Crystal  Space group  Case  Method  Remark  Highest optical phonon frequency at Γ [cm^-1]  lab value
indium(III) phosphide (InP)  -  -  PET-OMat-S (machine-learned potential)  without LO-TO splitting  284  highest zone-centre phonon = 306.9 cm⁻¹ (zinc blende (B3), confocal micro-Raman)
SnGeC₃  R3m, #160  -  MACE-MPA-0 (machine-learned potential)  without LO-TO splitting  747  -
S  P3121  -  PBE+D3(BJ)  without LO-TO splitting  457  S (Fddd): highest zone-centre phonon = 477 cm⁻¹ (the highest of the modes with A_g symmetry, below 20 K, by vibrational spectroscopy)
SiGe  Imm2  -1.5% biaxial strain in the (100) plane  Tersoff (force field)  without LO-TO splitting  537  Si0.5Ge0.5 (diamond-type random alloy, Fd-3m): highest zone-centre phonon = 490 cm⁻¹ (film, 300 K, Raman scattering)